Computed values

MgCd3SeSTe2 (Pm, no. 6) / hybrid DFT (HSE06) / average bond length from Se to its 4 closest atoms: 2.661 Å / average bond length from S to its 4 closest atoms: 2.582 Å
In3GaP3Sb (Pmm2, no. 25) / DFT-PBEsol (remark: without LO-TO splitting) / top zone-centre optical mode: 332 cm^-1
HfZrRuZn (I4/mmm, no. 139) / HISS / bulk elastic modulus: 160 GPa
MgYCuGa (F-43m, no. 216) / PET-MAD-S 1.6 (machine-learned potential) / longitudinal wave speed cL in a polycrystal: 4.207 km/s / isotropic aggregate VS: 2.156 km/s / ΘD (elastic): 268.7 K
Ti3Ir2Pt (P4/mmm) / AM05 / ΔHf: -0.9 eV atom⁻¹
KLuSe2 (P-3m1, no. 164) / DFT (r2SCAN) / volume: 28 A^3/atom
Sc2In2YN5 (R-3m) / GW (G0W0@r2SCAN) / theoretical E_gap: 1.5 eV
Cd6TeS5 (Cm, no. 8) / rVV10 / isotropic shear modulus μ (Hill approximation): 8.78 GPa / modulus of elasticity (Hill average): 22.85 GPa / isotropic Poisson ratio (VRH): 0.302
L12 TiPd3, -1.5% biaxial strain in the (111) plane / SevenNet-l3i5 (machine-learned potential) / volume: 15 A^3/atom; vs experiment: unstrained TiPd3 (Pm-3m): volume = 13.94 Å³/atom (diffraction)
WMoO6 (R3m) / DFT-PBEsol / lowest ω_opt(Γ) (< 0 if imaginary): -25.48 cm^-1 / ε∞ (isotropic average): 5.941 / polarization-averaged long-wavelength refractive index: 2.437
B2NP (P3m1, no. 156) / DFT-PBEsol / volume: 9 A^3/atom
Ga2STe2 (Cc, no. 9) / DFT (r2SCAN) / volume: 29 A^3/atom
YHfAl (P4/nmm, no. 129) / hybrid DFT (HSE06) / theoretical E_gap: 0.0 eV
NiAs-type SnCu (P63/mmc) / DFT-PBEsol / volume: 18 A^3/atom; vs experiment: volume = 19.33 Å³/atom (diffraction)
BaIr (R-3m, no. 166) / hybrid DFT (HSE06) (remark: doubtful) / lowest ω_opt(Γ) (< 0 if imaginary): -125.0 cm^-1
SrPtO3 (P6_3mc, no. 186), on the lattice of SrNiO3 / PET-MAD-S 1.6 (machine-learned potential) (remark: without LO-TO splitting) / top zone-centre optical mode: 700 cm^-1
PdSbAs (Pmn21), -0.8% biaxial strain in the (001) plane / DFT (LDA) / near-Fermi-level density of states (DOS, window half-width ≈ 0.2 eV): 0.402 states/eV per atom / ΔE vs. the undeformed cell: 1.807 meV per atom / direction-averaged in-plane stress σip (positive for tension): -1.713 GPa
Zn2CdHg3O6 (P1) / hybrid DFT (HSE06) / theoretical E_gap: 0.3 eV
Sr2ZnO3 (Immm) / rigid-ion Morse (force field) / volume: 15 A^3/atom
CuSnF6 (P-1, no. 2) / AM05 (remark: doubtful) / volume: 13 A^3/atom; vs experiment: volume = 13.44 Å³/atom (diffraction)
IrCu3 (Pm-3m, no. 221) / r2SCAN+rVV10 (remark: doubtful) / near-Fermi-level density of states (DOS, window half-width ≈ 0.2 eV): 0.685 states/eV per atom
Hg3Zn2Se2Te3 (Imm2, no. 44) / HSE12s / theoretical lowest direct bandgap: 0.420 eV
Ga2AlPAs2 (I-4m2, no. 119), -0.8% biaxial strain in the (001) plane / PET-OMAD-S (machine-learned potential) / ΔE vs. the undeformed cell: 0.909 meV per atom / direction-averaged in-plane stress σip (positive for tension): -0.842 GPa
ScCuCoGa (F-43m, no. 216) / DFT-PBEsol / ΔHf: -0.4 eV atom⁻¹
InAl3Sb2As2 (Cm, no. 8) / MACE-MPA-0 (machine-learned potential) / bulk elastic modulus: 53 GPa
V2CGe (C2/m, no. 12) / LDA (VWN) / near-Fermi-level density of states (DOS, window half-width ≈ 0.2 eV): 0.879 states/eV per atom / average Fermi velocity: 3.118 10⁵ m/s
SrZnO2 (P4/mmm) / DFT-PBEsol / ΔHf: -2.0 eV atom⁻¹
La3P2S (P-3m1, no. 164) / DFT-PBEsol / lowest ω_opt(Γ) (< 0 if imaginary): 85.12 cm^-1 / ab-plane electron-phonon resistivity at 300 K: 20.33 uOhm cm / c-axis ρe-ph at 300 K: 23.36 uOhm cm / dimensionless electron–phonon coupling λel-ph: 0.224 / electron mean free path (EMFP) at 300 K: 11.62 nm
Cd4SeTe3 (Cmmm, no. 65) / DFT-PBEsol / near-Fermi-level density of states (DOS, window half-width ≈ 0.2 eV): 0.465 states/eV per atom
CaAsS3 (R-3, no. 148) / r2SCAN+D3(BJ) / ΔHf: -1.1 eV atom⁻¹
CaPtN (P4_2/mmc, no. 131), +1.5% biaxial strain in the (110) plane / hybrid DFT (HSE06) (remark: without LO-TO splitting) / top zone-centre optical mode: 891 cm^-1
ZrTiCo2Cu2In2 (P-4m2, no. 115), +1.6% biaxial strain in the (110) plane / hybrid DFT (HSE06) / theoretical E_gap: 0.0 eV